* Ag2GaFeTe4 (silver gallium iron telluride) [I-4]: PBEsol computed bandgap energy 0.00 eV
* Ta2Se5 (tantalum selenide) [Cmmm]: HSE06 computed bandgap energy 0.00 eV
* ordered Hf0.5Zr0.25Ti0.25O2 [Cm]: PBEsol computed bandgap energy 2.07 eV
* ordered Hg0.8Mg0.2Se0.2Te0.8 [I-4]: PBE+D3 computed bandgap energy 0.00 eV
* C6HfSi5 [P3m1]: GW (G₀W₀@PBEsol) computed bandgap energy 1.77 eV
* W3MoS7Se [P3m1]: HSE06@PBE computed bandgap energy 1.23 eV
* ordered Hf0.5Zr0.5SiO4 [I-4m2]: HSE03 computed bandgap energy 6.37 eV
* ordered Zr0.5Ti0.5S2 [P-4m2]: PBE computed bandgap energy 0.27 eV
* Ta2Mo3Co3 [Amm2], at 6 GPa: optB88-vdW computed bandgap energy 0.00 eV
* calcium selenate [P6222]: HSE06@PBE computed bandgap energy 5.92 eV
* RuMo3Si8 (ruthenium molybdenum silicide) [Cmmm], lattice fixed to that of RuCo3Si8: PBEsol computed bandgap energy 0.00 eV
* Cs2LiInCl6 (cesium lithium indium chloride) [Fm-3m]: HSE06@PBE computed bandgap energy 4.09 eV
* PdAu [R-3m], +0.8% biaxial strain in the (0001) plane: PBE computed bandgap energy 0.00 eV
* ClI2RbSn [P4/mmm], 4 GPa: HSE06 computed bandgap energy 0.00 eV
* PbCd2ZnSe4 (lead cadmium zinc selenide) [P3m1]: PBE computed bandgap energy 0.93 eV
* ordered W0.5Mo0.5Se1.5Te0.5 [P3m1], 4.5 GPa: PBE+D3(BJ) computed bandgap energy 0.41 eV
* C2SiZr [P63mc], under biaxial strain of +3% in the (0001) plane: LDA computed bandgap energy 0.92 eV
* SSeW [R3m]: rev-vdW-DF2 computed bandgap energy 0.93 eV; vs measured: SSeW (R3m): optical gap = 1.84 eV (film, 1 layer, photoluminescence band centre)
* ordered W0.5Mo0.5Se2 [P-6m2]: PBE computed bandgap energy 0.91 eV; vs measured: W0.5Mo0.5Se2 (monolayer, P63/mmc): optical gap = 1.57 eV (monolayer, 300 K, photoluminescence)
* ordered Cs0.25Rb0.75I0.5Br0.5 [I4/mmm]: HSE06@PBE computed bandgap energy 4.75 eV
* BaCdSb2 (barium cadmium antimonide) [I4/mmm], under biaxial strain of -1.5% in the (001) plane: RPBE computed bandgap energy 0.00 eV
* PbSSnTe [C2/m], uniaxial [010] strain of -0.5%: revTPSS (remark: doubtful: the gap is so narrow that the bands may be crossed or inverted) computed bandgap energy 0.11 eV
* MgZnSnO4 (magnesium zinc tin oxide) [Imma], 3 GPa: HSE06@PBE computed bandgap energy 3.43 eV
* Ni-Pt-Ag-Cu compound NiPtAg2Cu4 [P4/mmm]: vdW-DF computed bandgap energy 0.00 eV
* fluorite-type LaH2 [Fm-3m], +1.5% uniaxial strain along [001]: PBEsol computed bandgap energy 0.00 eV; vs measured: unstrained LaH2 (Fm-3m): band gap = 0 eV (a metal, no gap)
* red copper oxide [Pn-3m], 2 GPa: HSE06 computed bandgap energy 2.10 eV; vs measured: Cu2O (Pn-3m) at ambient pressure: band gap = 2.1 eV (298 K)
* Cu-Co-Al compound CuCoAl2 [I4/mmm]: revPBE computed bandgap energy 0.00 eV
* WS3 [P6/mmm], at 8 GPa: HSE06 computed bandgap energy 0.00 eV
* BiSbTe3, sheet: HSE03 computed bandgap energy 1.03 eV
* Li2O6SbTa [R3]: HSE06@PBE computed bandgap energy 5.13 eV
* ordered Sn0.5Ge0.5S2, sheet: PBEsol computed bandgap energy 0.93 eV
* Y2Sc2Al3N7 (yttrium scandium aluminum nitride) [R-3m], under biaxial strain of +3.6% in the (0001) plane: LAK computed bandgap energy 1.03 eV